MACE-MPA-0 (machine-learned potential) predicts that HfTiOS (P63mc) (remark: doubtful: it relaxed to a cell whose proportions differ from the given one's by over 8%) has a wavenumber of the lowest-lying optical phonon at the Brillouin zone centre (negative if imaginary) of 52.77 cm^-1. PET-OMat-S (machine-learned potential) predicts that Mo1 Nb3 O6 (R3) has a V/N of 11.9 A^3/atom. PBEsol gives TaNbAgNi (P4mm) a heat of formation of 0.07 eV per atom. r²SCAN+rVV10 predicts that Au2 Mg1 Mn1 N2 Ni4 (I4/mmm) (-3% biaxial (100) strain at constant perpendicular cell length) (remark: not the ground state) has a magnetic moment of 0.38 μ_B/atom. r2SCAN predicts that A15 Nb3Ir has a V/N of 17.1 A^3/atom. Experimentally, it has a volume of 16.89 Å³/atom (diffraction). CHGNet 0.3.0 (machine-learned potential) predicts that RuSn (Pm-3m) has a V/N of 17.0 A^3/atom. PBEsol gives P2 Ta1 V1 (P-3m1) (in the unit cell of VWP2) (remark: without LO-TO splitting) a maximum zone-center phonon frequency (no LO-TO splitting) of 451 cm^-1. rVV10 gives Al1 Ga1 N4 Sc2 (Cm) (remark: doubtful: it includes the strain energy of another functional's geometry) a heat of formation of -1.25 eV per atom. GW (G0W0@r²SCAN) gives Hg1 S6 Te2 Zn7 (P3m1) (under biaxial strain of +3% in the (0001) plane) a calculated minimum direct band gap of 1.312 eV. MACE-MPA-0 (machine-learned potential) gives B1 Ni2 Rh3 Ti3 (P-62m) a GH of 72.79 GPa, an isotropic Young's modulus in the Voigt–Reuss–Hill (VRH) scheme of 194.6 GPa, an elastic modulus C11 of 310.4 GPa, an elastic modulus C12 of 161.8 GPa, an elastic modulus C13 of 136.2 GPa and an elastic modulus C33 of 299.4 GPa. PBEsol gives ordered InP0.4As0.6 (Cm) (under 3 GPa pressure) (remark: without LO-TO splitting) a maximum zone-center phonon frequency (no LO-TO splitting) of 334 cm^-1. SOGGA predicts that ordered W0.5Mo0.5Ru (P4/mmm) has a D(E) averaged from about 0.2 eV below to about 0.2 eV above EF of 0.999 states/eV per atom and a mean Fermi speed of 5.284 10⁵ m/s. LDA predicts that Ba2 Fe1 O6 Ti1 (Fm-3m) (remark: doubtful: it includes the strain energy of another functional's geometry) has a heat of formation of -2.84 eV per atom. r2SCAN gives Au3Zn (I4/mmm) a heat of formation of -0.12 eV per atom. r2SCAN gives In3Al4P7 (R3m) (+3.6% uniaxial strain along [1-100]) (remark: without LO-TO splitting) a maximum zone-center phonon frequency (no LO-TO splitting) of 466 cm^-1. PBEsol gives K5 Li1 O2 Po1 (P4/mmm) a wavenumber of the lowest-lying optical phonon at the Brillouin zone centre (negative if imaginary) of 67.82 cm^-1. HISS predicts that Zn3Al (I4/mmm) has a D(E) averaged from about 0.2 eV below to about 0.2 eV above EF of 0.264 states/eV per atom and a mean Fermi speed of 14.86 10⁵ m/s. PET-OMat-S (machine-learned potential) predicts that Cd2 Hg1 S4 Zn1 (Cm) has a heat of formation of -0.54 eV per atom. rVV10 gives Br2 I1 La1 (Cmc21) (+2% uniaxial deformation along [100], cell otherwise fixed) a wavenumber of the lowest-lying optical phonon at the Brillouin zone centre (negative if imaginary) of 46.58 cm^-1. r²SCAN+D4 gives InAl5N4P2 (P3m1) a D(E) averaged from about 0.4 eV below to about 0.4 eV above EF of 0.110 states/eV per atom. PET-MAD-S 1.6+D3(BJ) (machine-learned potential) gives BSeF (P3m1) (remark: without LO-TO splitting) a maximum zone-center phonon frequency (no LO-TO splitting) of 1175 cm^-1. PBEsol predicts that Br1 F4 Na5 (I4/m) has an elastic modulus C11 of 70.44 GPa, an elastic modulus C12 of 28.52 GPa, an elastic modulus C13 of 15.16 GPa, an elastic modulus C33 of 62.76 GPa, an elastic modulus C44 of 0.08 GPa and a largest normal-mode wavenumber at the simulation cell's Brillouin-zone center of 345.1 cm^-1. PBEsol gives Cd1 Na1 Rb1 S2 (I-4m2) an effective mass of electrons of 0.23 m₀. vdW-DF2 gives Al1 F6 Ir1 (R-3) a V/N of 12.0 A^3/atom. PBEsol predicts that C4 Cr2 Hf1 Si1 (P3m1) has a wavenumber of the lowest-lying optical phonon at the Brillouin zone centre (negative if imaginary) of 81.13 cm^-1. r²SCANh predicts that ordered Mg0.75Zn0.25O (Pmmm) (under biaxial strain of +2.4% in the (001) plane) has a calculated bandgap energy of 4.49 eV. PBEsol gives Cl2 Cu1 K1 (R-3m) a V/N of 35.2 A^3/atom. r2SCAN predicts that Ba1 Cu2 In1 (Pmma) has a heat of formation of -0.18 eV per atom. HSEsol gives AlB3P2As2 (P3m1) (+1% biaxial strain in the (0001) plane) an E(ε) − E(0) of 2.549 meV/atom and an average in-plane stress (tensile positive) of 2.900 GPa. B3PW91 gives O4 Sn1 Zr1 (I-4m2) (under biaxial strain of +1.6% in the (001) plane) a calculated bandgap energy of 5.02 eV. SCAN predicts that Ir2 Nb1 Ru1 (P4/mmm) has a D(E) averaged from about 0.2 eV below to about 0.2 eV above EF of 0.615 states/eV per atom and a mean Fermi speed of 5.377 10⁵ m/s. HSE06 predicts that As7 Ge4 N1 (R3) (in the unit cell of Si4As7N) has a calculated bandgap energy of 0.00 eV.